Simulation summary

Calculations on C2H6Mg (P21/c) with r2SCAN+D3(BJ) yield a mean electron mass of 0.44 electron masses.
With r2SCAN meta-GGA, we obtain for Nb2O9Pb4 (P63/m) (remark: doubtful) a mean electron mass of 8.48 electron masses.
With GLLB-SC, we obtain for Ba2ZnO3 (Immm) (+2% uniaxial strain along [100]) a mean electron mass of 0.49 electron masses.
With BEEF-vdW, we obtain for CO2 phase III (under an applied pressure of 2 GPa) a mean electron mass of 0.74 electron masses.
With DFT (PBEsol), we obtain for MgAl2GeO6 (R3) (on the lattice of MgAl2SnO6) a mean electron mass of 0.35 electron masses.
Calculations on Cd2Mg2Se5Zn (Cm) with DFT (PBEsol) yield a mean electron mass of 0.12 electron masses.
With DFT-LDA, we obtain for C2Cl16Si6 (P-1) (remark: doubtful) a mean electron mass of 1.82 electron masses.
With r2SCAN+D4+SOC, we obtain for LiSb3O4Br2 (Amm2) a mean electron mass of 0.56 electron masses.
Calculations on Zn2HgS2Te (I-4m2) (at 3 GPa) with AM05 yield a mean electron mass of 0.09 electron masses.
Calculations on C6H8As2 (P21/c) with rVV10 yield a mean electron mass of 0.46 electron masses.
Calculations on S3SnSr2 (C2/c) with r2SCAN meta-GGA yield a mean electron mass of 0.63 electron masses.
With LAK, we obtain for BaO6SbScSr (R3) (cell parameters taken from BaSrScBiO6) a mean electron mass of 0.60 electron masses.
Calculations on C8H4N2S2 (P21/c) with DFT-LDA (remark: doubtful) yield a mean electron mass of 7.00 electron masses.
With HSE06+D3(BJ), we obtain for Bi2Sb4Se9 (P-1) a mean electron mass of 0.14 electron masses.
Calculations on F (I4/m) with r2SCAN+D3(BJ) yield a mean electron mass of 3.26 electron masses.
Calculations on Cd3HgSe3Te (R3m) with r2SCAN meta-GGA yield a mean electron mass of 0.05 electron masses.
Calculations on O2SrZn (R-3m) (biaxially strained by +2% in the (10-10) plane, cell otherwise fixed) with HSE06 hybrid DFT yield a mean electron mass of 0.51 electron masses.
Calculations on O6SbYZr (P-31m) with DFT (PBEsol) yield a mean electron mass of 0.57 electron masses.
Calculations on MgS6Zn5 (C222) ([001] axis strained by -3%, remaining dimensions unchanged) with AM05 yield a mean electron mass of 0.18 electron masses.
With mBJ, we obtain for AuO2Sr (C2/m) (remark: doubtful) a mean electron mass of 0.71 electron masses.
Calculations on Al3As5Ga4P2 (R3m) with r2SCAN meta-GGA yield a mean electron mass of 0.12 electron masses.
With DFT (PBEsol), we obtain for GaInO4Zn (R3m) a mean electron mass of 0.19 electron masses. When GaInO4Zn (R-3m) is measured, the electron mass is 0.2 m_e (Seebeck coefficient against carrier density).
Calculations on C10H8BrN3O2 (P21/m) with rVV10 (remark: doubtful) yield a mean electron mass of 7.43 electron masses.
With r2SCAN meta-GGA, we obtain for InAl5N6 (P3m1) (-3% biaxial strain in the (0001) plane) a mean electron mass of 0.49 electron masses.